Simulation summary

Experiment gives AgBr (Fm-3m) a longitudinal speed of sound of 2.9 km/s and a Debye temperature of 144 K. MACE-MPA-0 (machine-learned potential) predicts that rock-salt AgBr in Fm-3m has a longitudinal acoustic velocity (polycrystalline average) of 2.916 km/s, a polycrystalline shear wave velocity of 1.164 km/s and an elastic-constant Debye temperature TD of 134.2 K.
Measurements on SiO2 (P3221) find a volume of 12.56 Å³/atom (diffraction). rigid-ion Morse (force field) predicts that tetragonal SiO2 in I-4 (remark: doubtful) has a mean atomic volume of 16.0 Å³/atom.
PBE predicts that MgZnO2 in P3m1 (-1% biaxial strain in the (0001) plane) has a mean atomic volume of 12.2 Å³/atom.
HSE06@PBE predicts that rhombohedral Rb5AuSb2 in R-3m has a theoretical electronic band gap of 1.19 eV.